DFT-PBE run on alpha-Tl finished: atomic volume = 32 Å3/atom; vs experimental value: volume 28.04 Å³/atom (5 K, diffraction)